RPA@r2SCAN predicts that CaSnSeO$_{6}$ (P312) has an E$_{f}$ of -1.74 eV per atom.

LAK gives BaMgGa (P4/nmm) an E$_{f}$ of -0.33 eV per atom.

SevenNet-0+D3(BJ) (machine-learned potential) predicts that Ca$_{6}$GeO$_{8}$ (Fm$\bar{3}$m) has an E$_{f}$ of -2.88 eV per atom.

HSE gives GaIn$_{2}$BP$_{4}$ (Pm) an E$_{f}$ of -0.22 eV per atom.

SOGGA predicts that Al$_{2}$Si$_{2}$AsP (Cm) (remark: doubtful: it includes the strain energy of another functional's geometry) has an E$_{f}$ of -0.22 eV per atom.

HSE predicts that Ta2Nb4C3 (P-3m1) has an E$_{f}$ of -0.71 eV per atom.

MS-PBEl gives Mg$_{2}$Hg$_{2}$S$_{3}$Te (Cmmm) an E$_{f}$ of -0.57 eV per atom.

SevenNet-l3i5 (machine-learned potential) predicts that CaPd$_{3}$B (P4mm) has an E$_{f}$ of -0.58 eV per atom.

r²SCAN gives IrAu3 (Pm-3m) an E$_{f}$ of 0.38 eV per atom.

GGA-PBEsol predicts that ordered In$_{0.25}$Ga$_{0.75}$As (Pmm2) has an E$_{f}$ of -0.28 eV per atom.

rev-vdW-DF2 predicts that V$_{8}$Ir (I4/mmm) (remark: doubtful: it includes the strain energy of another functional's geometry) has an E$_{f}$ of -0.23 eV per atom.

SevenNet-l3i5 (machine-learned potential) predicts that YZnSi (I4$_{1}$md) has an E$_{f}$ of -0.65 eV per atom.

In the lab, Cu3Si (phase not stated) shows a formation enthalpy of -13.6 kJ/mol. r²SCAN predicts that Cu3Si (P4/mmm) has an E$_{f}$ of -0.04 eV per atom.

GGA-PBEsol predicts that AgZnGa6 (P4/mmm) has an E$_{f}$ of 0.04 eV per atom.

WC gives TiGe2O6 (P-31m) an E$_{f}$ of -2.12 eV per atom.

SOGGA gives HgHfN$_{2}$ (R$\bar{3}$m) an E$_{f}$ of -0.76 eV per atom.

PET-OMat-S (machine-learned potential) predicts that Sc2TiSe4 (Cmmm) has an E$_{f}$ of -1.51 eV per atom.

HSE06+D3(BJ) gives ordered WS$_{1.5}$Te$_{0.5}$ (Pm) an E$_{f}$ of -0.76 eV per atom.

PET-OMat-S (machine-learned potential) predicts that KIrS$_{2}$ (P$\bar{3}$m1) has an E$_{f}$ of -0.71 eV per atom.

r²SCAN gives Zr$_{3}$Te (Pm$\bar{3}$n) an E$_{f}$ of -0.42 eV per atom.

SevenNet-0+D3(BJ) (machine-learned potential) gives In$_{2}$BiSbS$_{2}$ (Cm) an E$_{f}$ of -0.38 eV per atom.

GGA-PBEsol gives La2GaCu3O6 (C2/m) (remark: doubtful: it relaxed to a cell whose proportions differ from the given one's by over 8%) an E$_{f}$ of -1.95 eV per atom.

SOGGA11 predicts that Rh2RuCuTi8 (I4/mmm, tetragonal) has an E$_{f}$ of -0.46 eV per atom.

GGA-PBEsol predicts that Ba$_{3}$LaO$_{4}$ (C2/m) has an E$_{f}$ of -2.72 eV per atom.

r2SCAN+rVV10 gives TaVCN (Imm2) (remark: doubtful: it includes the strain energy of another functional's geometry) an E$_{f}$ of -0.80 eV per atom.

PET-OMat-S (machine-learned potential) predicts that HfTiMoNi (P4mm) has an E$_{f}$ of -0.27 eV per atom.

Experimentally, Cu3SbS4 (I-42m) has a formation enthalpy of -248 kJ/mol (powder, 298 K, EMF). GGA-PBEsol gives Cu$_{3}$SbS$_{4}$ (P$\bar{4}$3m) an E$_{f}$ of -0.26 eV per atom.

SCAN+rVV10 gives TiPt$_{3}$ (I4/mmm) an E$_{f}$ of -1.01 eV per atom.

LDA gives In$_{3}$GaAsBi$_{3}$ (R3m) an E$_{f}$ of -0.01 eV per atom.

r²SCAN gives AgCuSn (P$\bar{6}$m2) an E$_{f}$ of 0.21 eV per atom.

SG4 gives SrCaLa$_{2}$Pt$_{8}$ (C2/m) an E$_{f}$ of -0.73 eV per atom.

HSE predicts that Ni$_{2}$AuGa (Cmmm) has an E$_{f}$ of -0.15 eV per atom.